First-principles data

| crystal | symmetry | system | experimental value | functional | remark | result |
|---|---|---|---|---|---|---|
| tetragonal Ba3Sc2Cr2As2O5 | I4/mmm | -3% biaxial strain in the (100) plane, other dimensions held | - | PBEsol | - | magnetic moment 0.00 μB per atom |
| Ag3SO4F | P-43m | - | - | PBEsol+D3(BJ) | - | hole mass (harmonic mean over directions) 1.336 m_e |
| GeSi5 | C222 | +3% biaxial strain in the (001) plane | - | HSE06 | - | electron effective mass 0.26 electron masses |
| monoclinic Si2H7NS | Cc | - | - | SCAN | - | electron effective mass 0.69 electron masses |
| monoclinic Y2Pt2Ga3 | C2/m | - | - | PBEsol | - | theoretical band gap 0.00 eV |
| tetragonal FeCu12In3 | P4/mmm | +4.5% uniaxial strain along [100], other dimensions held | - | r2SCAN | - | magnetic moment 0.19 μB per atom |
| body-centered cubic aluminum | - | at 10 GPa | Al (Fm-3m) at ambient pressure: volume 16.41 Å³/atom (diffraction) | SCAN | - | volume 15.1 Å³ per atom |
| TaMoCo4Al2 | P4/mmm | - | - | OFR2 | - | theoretical band gap 0.00 eV |
| monoclinic AlCu5 | P2/m | - | - | PBEsol | without LO-TO splitting | highest zone-center phonon 322 cm⁻¹ |
| hexagonal Zr4SnC2Se | P-6m2 | -2.25% biaxial strain in the (0001) plane | - | PBEsol+SOC | - | theoretical band gap 0.00 eV |
| triclinic C4H6O2Se2 | P-1 | on the lattice of C4H6O2S2 | - | r2SCAN+D4 | - | hole mass (harmonic mean over directions) 2.562 m_e |
| orthorhombic Y5TiZn6 | Immm | - | - | PBEsol+DMFT | - | largest lasting moment of a d shell in the paramagnet 0.587 μB; largest instantaneous moment of a d shell 1.845 μB; mass enhancement of the quasiparticles 1.131 |
| CoAlGe | Imma | - | - | PBEsol+DMFT | - | theoretical band gap 0.00 eV |
| tetragonal RhPdBi | P4/nmm | - | - | SevenNet-l3i5 (machine-learned potential) | - | formation energy -0.16 eV per atom |
| VGeO4 | Pmmm | - | - | PET-OMat-S (machine-learned potential) | - | volume 10.0 Å³ per atom |
| MgZnTe2 | Pmn21 | +3% uniaxial strain along [100], other dimensions held | - | PET-MAD-S 1.6+D3(BJ) (machine-learned potential) | - | energy relative to the unstrained cell 5.626 meV/atom; uniaxial stress, positive in tension 1.936 GPa |
| Ga2B2N3P | P3m1 | - | - | vdW-DF-cx | - | theoretical band gap 0.00 eV |
| tetragonal ScIrNiGe2 | I-4m2 | - | - | r2SCAN | - | density of states within about 0.2 eV of the Fermi level 0.640 states/eV per atom |
| orthorhombic C4H12Si | Pnma | at 8 GPa | - | HSE06+D3 | - | volume 6.5 Å³ per atom |
| cubic LaCoO3 | Pm-3m | - | LaCoO3 (rhombohedral distorted perovskite, R-3c): band gap 0.6 eV | PBEsol | - | theoretical band gap 0.00 eV |
| orthorhombic Pd5Al3 | Cmmm | - | - | PBEsol+DMFT | - | largest lasting moment of a d shell in the paramagnet 0.022 μB; largest instantaneous moment of a d shell 0.703 μB; mass enhancement of the quasiparticles 1.018 |
| rhombohedral LiFeF6 | R-3 | - | - | PBEsol | - | shear modulus (Hill average) 4.93 GPa; Young's modulus (Hill average) 12.57 GPa; elastic constant C11 8.93 GPa; elastic constant C12 3.58 GPa; elastic constant C13 5.86 GPa; elastic constant C33 61.95 GPa |
| trigonal YScCu2O4 | P-3m1 | -2.4% biaxial strain in the (0001) plane | - | HSE06 | - | theoretical band gap 3.95 eV |
| hexagonal bismuth trifluoride | P63/mmc | - | - | LDA | doubtful | hole mass (harmonic mean over directions) 1.817 m_e |
| hexagonal Hf5Ta | P-62m | - | - | r2SCAN | - | density 13.75 g/cm³; mean distance to the nearest neighbour 3.067 Å; lattice constant a 5.466 Å; lattice constant c 5.010 Å; mean distance from the Hf site to its 12 nearest neighbours 3.131 Å |
| RbFeI3 | P63/mmc | spins parallel | - | LDA (VWN) | - | density of states within about 0.4 eV of the Fermi level 0.715 states/eV per atom; spin polarisation near the Fermi level -88.52 %; largest spin moment on one atom 3.342 μB |
| C18H12N4 | P-1 | - | - | r2SCAN+rVV10 | doubtful | hole mass (harmonic mean over directions) 0.743 m_e |
| tetragonal AuAl3In2Se8 | P-4 | - | - | PET-OMat-S (machine-learned potential) | - | elastic constant C44 20.63 GPa; Poisson's ratio (Hill average) 0.262; longitudinal speed of sound in a polycrystal 3.339 km/s; transverse speed of sound in a polycrystal 1.898 km/s; elastic Debye temperature 208.8 K |
| orthorhombic Ti3Sn | - | - | - | vdW-DF-cx | - | theoretical band gap 0.00 eV |
| tetragonal NbRu2Al | P4/mmm | -0.5% biaxial strain in the (100) plane | - | r2SCAN | - | lattice constant c 6.040 Å; density 9.220 g/cm³; mean distance to the nearest neighbour 2.652 Å; shortest distance from Al to its first shell of neighbours 2.642 Å; longest distance from Al to its first shell of neighbours 2.642 Å; strain normal to the (100) plane 0.366 % |
| orthorhombic Mg2ZrCu | Cmcm | - | - | HSE06 | doubtful: it includes the strain energy of another functional's geometry | formation energy 0.01 eV per atom |
| tetragonal BaLaNiRuO6 | I-4 | - | - | MACE-MPA-0 (machine-learned potential) | - | volume 13.0 Å³ per atom |